| compound | space group | case | experiment | method | V/N [Å^3/atom] |
|---|---|---|---|---|---|
| Ta₂Se | P4/nmm, #129 | -0.8% strain applied along the [110] axis | unstrained Ta2Se (P4/nmm): volume = 18.67 Å³/atom (diffraction) | HSE06+D3(BJ) | 17.2 |
| Cu₂In | Cmcm, #63 | under 8 GPa | - | DFT-HSE06 | 14.2 |
| SrLaAgSSe₂ | Cmcm, #63 | - | - | r²SCAN+D3(BJ)-ATM | 26.1 |
| Au3Cu2In | P-6m2 | - | - | DFT-r2SCAN | 16.5 |